Calculated properties

LDA run on ordered PbZr0.5Ti0.5O3 in Amm2, (010) facet, film 12.0 angstroms in thickness finished: calculated E_g = 2.3 eV
PET-OMAD-S (machine-learned potential) run on TiS in P-6m2 finished: enthalpy of formation = -1.7 eV atom⁻¹; vs lab value: TiS (NiAs type, P63/mmc): formation enthalpy -271.96 kJ/mol (298 K)
PBEsol run on IrSbTe in Pca2_1, (100) facet, film 12.8 angstroms in thickness finished: electron affinity = 4.7 eV
PET-MAD-S 1.6+D3(BJ) (machine-learned potential) run on LiCaP in P-62m finished: enthalpy of formation = -1.2 eV atom⁻¹
PBE+D3(BJ) run on ordered In0.5Ga0.5S0.75Se0.25 in P3m1, point defect Br(S) (site 3 of 3), sublattice concentration 1/12 (remark: doubtful) finished: total spin moment per cell = 0.111 Bohr magnetons, max. atomic spin moment m_s = 0.006 Bohr magnetons
WC run on CdMnBr2Cl2, 2D slab (remark: doubtful) finished: electron effective mass = 1.06 m₀
revTPSS run on SnGeO4 in Cmmm, (100) surface, 12.9 Å film finished: electron affinity = 7.1 eV
PBE run on TaNbMo2O8 in P-1 finished: density ρ = 7.527 g cm⁻³, average nearest-neighbor distance ⟨d_NN⟩ = 2.033 Å, a-axis lattice constant = 5.071 Å, lattice constant b = 5.071 Å, c-axis lattice parameter = 5.096 Å, mean Ta–neighbor distance (6 nearest neighbors) = 2.030 Å
MACE-MPA-0 (machine-learned potential) run on Ge2SiN4 in R3m, point defect V(Si) (q = 0) (6-fold site), 28-atom cell, chemical potentials of the pure elements finished: formation enthalpy = 8.9 eV
revPBE run on Ga3AsSb2 in P3m1, (11-20) facet, film 6.4 angstroms in thickness (remark: doubtful: it includes the strain energy of another functional's geometry) finished: E_surf = 0.4 J/m2
r2SCAN run on CaF2-type cobalt disilicide finished: V/N = 13 Å^3/atom; vs lab value: volume 12.87 Å³/atom (diffraction)
r2SCAN run on wurtzite gallium nitride in P6_3mc, (10-10) facet, film 5.5 angstroms in thickness finished: electron affinity = 3.7 eV; vs lab value: electron affinity 4.06 eV ((10-10) face, scanning tunnelling spectroscopy in vacuum)
PBEsol run on Al2SbAs in P-4m2, neutral Sb-on-As antisite, 32-atom cell, from the pure elements finished: formation enthalpy = 0.6 eV
PET-OMat-S (machine-learned potential) run on Al3NPAs in Imm2, point defect Ge(Al) (site 1 of 3), sublattice concentration 1/15 finished: substitutional energy = 1.1 eV
HSE06@PBE run on GaTe (gallium telluride) in R3m, 2D slab, N = 3 layers finished: calculated lowest direct bandgap = 1.704 eV; vs lab value: GaTe (P63/mmc): smallest direct gap 1.45 eV (film, optical transmission)
PBE run on HfNi2Sb in P6_3/mmc finished: density of states N(E) averaged over approximately E_F ± 0.2 eV = 0.675 states/eV per atom
rigid-ion Morse (force field) run on ordered ZrSn0.5Ge0.5O4 in Immm finished: K_0 = 251 GPa
r2SCAN run on Ni2SbPS6 in P31m finished: max. atomic spin moment m_s = 0.899 Bohr magnetons
PBEsol+D3 run on Sn3ZnO4 in Pmm2 finished: calculated widest DOS gap near the Fermi level E_F = 0.550 eV, calculated energy gap between occupied and unoccupied states = 0.550 eV
PBE+D3(BJ) run on W3S5Te in Cm, sheet, 1 layer finished: enthalpy of formation = -0.7 eV atom⁻¹
PBEsol+D3(BJ) run on CdHgPCl in R3m (remark: doubtful: it includes the strain energy of another functional's geometry) finished: enthalpy of formation = -0.2 eV atom⁻¹
LDA run on Pt5Pd3 in P2/m, point defect In(Pd) (next to 6 Pd and 6 Pt), dopant: In, 8.33% finished: a-axis lattice constant = 5.509 Å, lattice constant b = 2.741 Å, c-axis lattice parameter = 7.789 Å, ⟨d_NN⟩ (dopant site, 12-fold coordination) = 2.759 Å, relative change in volume per atom = 0.892 %
PBE+D3(BJ) run on TiSnS4 in P3m1, In substituting for Sn, 1 in 4 (remark: doubtful) finished: substitutional energy = 0.8 eV
SevenNet-0 (machine-learned potential) run on Ga5As4Sb in R3m, (11-20) surface, 8.3 Å film finished: E_surf = 0.5 J/m2